Computed values

Compound & Symmetry & Case & lab value & Theory & Remark & Result \\
\hline
HfTi3Si8 & C222 & +1% biaxial strain in the (001) plane & - & LDA & - & longest Si–neighbour distance in the first coordination sphere 3.288 angstrom; strain perpendicular to the (001) plane -0.401 % \\
Hf₂ZrTiO₈ & I-42m & uniaxial strain ε = +1.6% along [100] & - & GGA-PBE & - & volume 11.2 Å3/atom \\
PtAg₂H₂ & Immm & uniaxial strain ε = +1.5% along [010] & - & PET-MAD-S 1.6 (machine-learned potential) & - & E_strained − E_unstrained 0.406 meV/atom; tension-positive uniaxial stress 0.749 GPa \\
hexagonal GaN & - & +2% (0001) biaxial strain & unstrained GaN (P63mc): electron mass = 0.22 m_e (300 K, experimental literature value) & AM05 & - & me* 0.15 m₀ \\
HfSnSe₄ & Imma & - & - & r²SCAN & without LO-TO splitting & highest optical phonon frequency at Γ 226 1/cm \\
SnSSe & P3m1 & P3m1 order with 20% unlike pairs & - & PBEsol+D3(BJ) & doubtful: it includes the strain energy of another functional's geometry & enthalpy of formation -0.46 eV per atom \\
KScSn2O6 & Amm2 & at 4 GPa & - & GGA-PBEsol & - & volume 12.8 Å3/atom \\
GaIn₃N₄ & P-43m & - & - & GGA-PBE & doubtful & arithmetic mean of the Voigt and Reuss shear moduli 57.72 GPa; Young's modulus (Voigt–Reuss–Hill average) 151.0 GPa; elastic stiffness constant C11 174.7 GPa; elastic stiffness constant C12 109.5 GPa; elastic stiffness constant C44 84.57 GPa; isotropic Poisson ratio (VRH) 0.308 \\